Simulation summary

## monoclinic BaSb (space group C2/m)
SG4 results
volume: 38.0 Å³/atom

## orthorhombic CuGaTiZn (space group Pmmm), using the TiAuZnGa cell parameters
DFT (PBEsol) results
theoretical band gap: 0.00 eV

## rhombohedral NSnTi2 (space group R-3m)
HSE06 hybrid DFT results
volume: 14.5 Å³/atom

## orthorhombic Hg2MgS3 (space group Immm)
HSE06 hybrid DFT results
density of states within about 0.2 eV of the Fermi level: 0.115 states/eV per atom

## trigonal Al2InN2P (space group P3m1)
r2SCAN meta-GGA results
volume: 15.1 Å³/atom

## cubic CoGeSn (space group F-43m)
PBEsol+DMFT results
largest lasting moment of a d shell in the paramagnet: 0.094 μB
largest instantaneous moment of a d shell: 1.331 μB
mass enhancement of the quasiparticles: 1.222

## Sc4Hf2AlInC2 (space group I4/mmm)
DFT (PBEsol) results
formation energy: -0.65 eV/atom

## tetragonal MoPtRh (space group I4mm)
HSE06 hybrid DFT results
theoretical band gap: 0.00 eV

## trigonal CsF6RbSe (space group P3m1)
DFT (PBEsol) results
remark: doubtful
hole mass (harmonic mean over directions): 6.884 m_e

## orthorhombic PtRhVW (space group Pmmm), strained +4.5% in shear between [100] and [001]
PBEsol+SOC results
theoretical band gap: 0.00 eV

## tetragonal Hg2Mg2Se3Te (space group P-4m2), under biaxial strain of -0.8% in the (100) plane
PET-MAD-S 1.6 (machine-learned potential) results
volume: 29.2 Å³/atom

## monoclinic Se2Te (space group C2/m)
optPBE-vdW results
lowest optical phonon at the zone centre (negative if imaginary): -69.29 cm⁻¹

## Rh3P2 (space group P-4m2)
HSE06 hybrid DFT results
volume: 13.6 Å³/atom

## rhombohedral GaPdSrZn (space group R3m)
DFT-LDA results
remark: doubtful: it includes the strain energy of another functional's geometry
formation energy: -0.51 eV/atom

## tetragonal Na2Rb2SeTe (space group P4mm), using the K2Na2SeTe cell parameters
HSE06 hybrid DFT results
theoretical band gap: 2.91 eV

## tetragonal Al4FeNi3 (space group P4/mmm), under biaxial strain of +1.2% in the (100) plane
PET-OMAD-S (machine-learned potential) results
lowest optical phonon at the zone centre (negative if imaginary): 118.2 cm⁻¹

## 3R-Se2W (space group R3m)
optB88-vdW results
volume: 21.3 Å³/atom
experiment: Se2W (P63/mmc): volume = 20.26 Å³/atom (diffraction)

## Ba2VSbO6 (space group Fm-3m)
r2SCAN meta-GGA results
net magnetic moment: 0.20 μB/atom

## Ca2LaNbO6 (space group R3), at 16 GPa
RS-DDH results
theoretical band gap: 5.98 eV

## beta-MoGe2 (space group I4/mmm), -3.6% uniaxial strain along [100]
DFT-LDA results
density of states within about 0.2 eV of the Fermi level: 0.280 states/eV per atom
mean Fermi velocity: 4.269 10⁵ m/s
energy relative to the unstrained cell: 18.09 meV/atom
uniaxial stress, positive in tension: -11.06 GPa

## monoclinic AsCl4Rb (space group C2)
r2SCAN meta-GGA results
volume: 32.8 Å³/atom

## rhombohedral B2Ta (space group R-3m)
DFT (PBEsol) results
volume: 10.3 Å³/atom
experiment: B2Ta (P6/mmm): volume = 8.90 Å³/atom (diffraction)

## 8H-CSi, pressure: 2.5 GPa
DFT (PBEsol) results
volume: 10.2 Å³/atom
experiment: CSi (8-layer polytype, P63mc) at ambient pressure: volume = 10.34 Å³/atom (diffraction)

## Ag2CdSnSSe3 (space group Cm)
PET-OMAD-S (machine-learned potential) results
volume: 26.3 Å³/atom

## cubic Ag3Te4V (space group P-43m)
PET-OMAD-S+D3(BJ) (machine-learned potential) results
remark: without LO-TO splitting
highest zone-center phonon frequency: 252 cm-1

## trigonal CoCu2In2 (space group P3m1), pressure: 16 GPa
DFT (PBEsol) results
volume: 14.2 Å³/atom

## Mo3Co (space group Cmmm)
MACE-MPA-0 (machine-learned potential) results
lowest optical phonon at the zone centre (negative if imaginary): 95.37 cm⁻¹

## rhombohedral AlO3Y (space group R32)
r2SCAN meta-GGA results
remark: doubtful
hole mass (harmonic mean over directions): 1.710 m_e

## monoclinic BaGaZn (space group C2/m)
DFT (PBEsol) results
bulk modulus: 34 GPa

## cubic La3OSn (space group Pm-3m)
mTASK results
density of states within about 0.2 eV of the Fermi level: 0.849 states/eV per atom

## In5Al2Sb3As4 (space group R3m)
PET-OMAD-S (machine-learned potential) results
volume: 29.3 Å³/atom

## cubic HfIr3 (space group Pm-3m), strained +2.25% in shear between [001] and [110]
HISS results
remark: without LO-TO splitting
highest zone-center phonon frequency: 193 cm-1